DFT results

Within PBE0, a (11-20)-oriented surface of 4H-ZnS (space group P6₃mc) (9.5 Å thick layer) is found to have a calculated energy band gap of 4.52 eV. In the lab, bulk ZnS (4H, P63mc) shows a band gap of 3.85 eV. Within PW91, an In-for-Si substitution (next to 1 Co and 3 Ni) in Co₂NiSi₆ (space group P-3m1) (x_In = 16.7%) is found to have a N(E) within ~0.4 eV of EF of 0.324 states/eV per atom. A (1 1 1)-oriented surface of Ni (space group Fm-3m) (10.2 Å thick layer) was studied in WC, where its surface energy equals 2.24 J/m^2. In experiments on Ni (Fm-3m), the mean surface energy is 2.28 J/m². A (1 1 0)-oriented surface of B1 AlN (12.9 Å thick layer) was studied in PBE0@PBE, where its calculated minimum vertical band gap equals 3.053 eV. As measured, AlN (F-43m) has a smallest direct gap of 5.93 eV (film, spectroscopic ellipsometry). Within r²SCAN, a vanadium-for-Hf substitution in HfTi₃ (space group P4/mmm) (1/8 substitution) is found to have a ΔE_sub of 0.30 eV. Within rev-vdW-DF2, HfSnS₂Se₂ (space group Pm) (remark: doubtful: it includes the strain energy of another functional's geometry) is found to have an E_f of -0.93 eV atom⁻¹. Within WC, a (10-10)-oriented surface of wurtzite AlAs (space group P6₃mc) (17.4 Å thick layer) is found to have an electron affinity χ of 3.87 eV. As measured, AlAs (F-43m) has an electron affinity of 3.5 eV (approximate value). Within PW91, PdZn (space group R-3m) is found to have a N(E) within ~0.4 eV of EF of 0.384 states/eV per atom.